Calculated properties

With PBE, we obtain for CsCl-type RuSi [Pm-3m] a cell volume per atom of 12.6 Å³ per atom. With PBE, we obtain for TiScO3 [P3m1] (at 5 GPa) a cell volume per atom of 10.5 Å³ per atom. Calculations on MnP-type NiGe ((010)-plane biaxial strain: -2%) with MACE-MPA-0 (machine-learned potential) yield a cell volume per atom of 13.6 Å³ per atom. As measured, unstrained NiGe (Pnma) has a volume of 13.40 Å³/atom (diffraction). Calculations on GeSiO4 [P-421m] ((001)-plane biaxial strain: -1%) with rigid-ion Morse (force field) yield a cell volume per atom of 8.8 Å³ per atom. Calculations on BaCu2PBr [I4mm] ((001)-plane biaxial strain: +1%) with PET-OMAD-S (machine-learned potential) yield a cell volume per atom of 22.8 Å³ per atom. Calculations on NbW [R-3m] with PBE yield a cell volume per atom of 16.9 Å³ per atom. Calculations on PtS [P42/mmc] (-1.5% biaxial strain in the (100) plane) with GFN1-xTB (tight binding) yield a cell volume per atom of 18.5 Å³ per atom. In experiments on unstrained PtS (P42/mmc), the volume is 18.36 Å³/atom (diffraction). With MACE-MPA-0 (machine-learned potential), we obtain for PdCu3As2 [P-4m2] a cell volume per atom of 15.0 Å³ per atom. Calculations on Bi2Mn2O3Se2 [I4/mmm] (+3% uniaxial strain along [100]) with PBE (remark: not the ground state) yield a cell volume per atom of 17.6 Å³ per atom. With PBE, we obtain for Sr2MnN2F2 [I4/mmm] (at 10 GPa) a cell volume per atom of 13.3 Å³ per atom. With PBEsol, we obtain for chalcopyrite MgSiN2 [I-42d] a cell volume per atom of 10.8 Å³ per atom. Calculations on hexagonal YAlO3 with optB88-vdW yield a cell volume per atom of 12.0 Å³ per atom. Measurements on YAlO3 (P63/mmc) find a volume of 12.34 Å³/atom (diffraction). Calculations on ZnSiN2 [P3m1] ((0001)-plane biaxial strain: +1.2%) with PBEsol yield a cell volume per atom of 10.6 Å³ per atom. With PBEsol, we obtain for TiTaNbC3 [Pm] a cell volume per atom of 10.7 Å³ per atom. With optB88-vdW, we obtain for La2Pt2GaAs [Imm2] a cell volume per atom of 23.5 Å³ per atom. With PBE, we obtain for Pb2HfTiO6 [P4/mmm] a cell volume per atom of 13.5 Å³ per atom. With PBEsol, we obtain for H4MnO2Br2 [C2/m] (uniaxial strain ε = +3% along [010]) (remark: not the ground state) a cell volume per atom of 14.4 Å³ per atom. Calculations on GeSi2N4 [P21/m] ((001)-plane biaxial strain: +1.5%) with PET-OMat-S (machine-learned potential) yield a cell volume per atom of 11.5 Å³ per atom. With PET-OMat-S (machine-learned potential), we obtain for AlBiFe2O6 [R3] (uniaxial strain ε = +3% along [0001]) a cell volume per atom of 11.6 Å³ per atom. Calculations on MoPtS4 [P-6m2] with PBE+D3(BJ) yield a cell volume per atom of 17.9 Å³ per atom. With revTPSS, we obtain for HfNbC2 [P4/mmm] a cell volume per atom of 11.7 Å³ per atom. With PBEsol, we obtain for PtCoNi2Si4 [Pm] a cell volume per atom of 12.5 Å³ per atom. With PBE, we obtain for InGaAlP3 [Cm] (Cm order with 71% unlike pairs) a cell volume per atom of 22.5 Å³ per atom. With PBEsol+D3(BJ), we obtain for Ga2Al4PAs5 [P3m1] a cell volume per atom of 22.0 Å³ per atom. Calculations on ScIn3N4 [P3m1] with PBEsol yield a cell volume per atom of 15.1 Å³ per atom. With PBE, we obtain for Co2ZrSi2 [I4/mmm] ((001)-plane biaxial strain: +1%) a cell volume per atom of 13.7 Å³ per atom. With rigid-ion Morse (force field), we obtain for MgZnO2 [P4/mmm] ((001)-plane biaxial strain: +3%) a cell volume per atom of 9.7 Å³ per atom. With PET-OMat-S (machine-learned potential), we obtain for GaAlSb2 [R3m] a cell volume per atom of 30.1 Å³ per atom. Calculations on Sr2RuFeO6 [P4/mmm] (+1.5% uniaxial strain along [110]) with MACE-MPA-0 (machine-learned potential) yield a cell volume per atom of 12.6 Å³ per atom. Calculations on Ga2AlPAs2 [Cm] ((001)-plane biaxial strain: +1%) with GFN1-xTB (tight binding) yield a cell volume per atom of 23.0 Å³ per atom. Calculations on In3AlSb3As [Pm] (uniaxial strain ε = +1.2% along [010]) with MACE-MPA-0 (machine-learned potential) yield a cell volume per atom of 32.8 Å³ per atom. With MACE-MPA-0 (machine-learned potential), we obtain for TiTaRuCo [P4mm] a cell volume per atom of 14.5 Å³ per atom.